DFT results

## AlGaInSb3 in Pmm2
DFT (PBEsol) results
bulk modulus B_0: 49 GPa

## fluorite-type nickel disilicide, applied [110]–[001] shear of +2.25%
r2SCAN meta-GGA results
mean nearest-neighbour (NN) spacing: 2.318 Å
shortest Ni nearest-neighbour distance: 2.318 Å
longest Ni–X distance (X = first-shell neighbor): 2.345 Å

## Br4PbSr in P2/m
DFT-LDA results
volume: 31.9 Å3/atom

## PdSn2 in Pnnm
HSE06 hybrid DFT results
calculated bandgap energy: 0.00 eV
measured: PdSn2 (phase not stated): band gap 0 eV (a metal, no gap)

## Li2NNa in I-4m2
DFT (PBEsol) results
remark: doubtful; without LO-TO splitting
top zone-centre optical mode: 689 1/cm

## AcAg2BSeS3 in P1
DD-PBE0 results
calculated bandgap energy: 1.35 eV

## SSn7Te6 in R-3m
DFT (PBEsol) results
remark: without LO-TO splitting
top zone-centre optical mode: 184 1/cm

## BaN2Zr in P4/nmm, under 16 GPa pressure
r2SCAN meta-GGA results
remark: doubtful
ε(0): 22.4

## MgSiO3 post-perovskite in Cmcm
TASK results
calculated bandgap energy: 7.65 eV
measured: MgSiO3 (enstatite, Pbca): band gap 8.8 eV (300 K, normal-incidence specular reflectance)

## Cu3Sr in R-3m
DFT-LDA results
ΔE_f: -0.05 eV/atom

## niobium monoarsenide in P4/nmm, with the lattice vectors of HfAs
PET-MAD-S 1.6 (machine-learned potential) results
remark: without LO-TO splitting
top zone-centre optical mode: 230 1/cm
measured: unstrained NbAs (body-centred tetragonal, non-centrosymmetric (C4v), I41md): highest zone-centre phonon 275 cm⁻¹ (single crystal, 300 K, Raman spectroscopy)

## BiSbSnTe4 in R3m
rVV10 results
ΔE_f: -0.21 eV/atom

## CInNSi in P3m1
r2SCAN meta-GGA results
calculated bandgap energy: 1.91 eV

## ordered Rb2PdSe1.5S0.5 in Cm
r2SCAN+D3(BJ) results
calculated bandgap energy: 1.16 eV

## ordered HgS0.5Se0.5 in I4_1/amd, under 2 GPa pressure
HSE06 hybrid DFT results
remark: without LO-TO splitting
top zone-centre optical mode: 233 1/cm

## antiperovskite Sc3InN in Pm-3m, -2.4% uniaxial strain along [110]
r2SCAN meta-GGA results
DOS near E_F (about ±0.2 eV): 0.466 states/eV per atom
E(ε) − E(0): 7.095 meV/atom
stress along the uniaxial loading direction (positive for tension): -5.486 GPa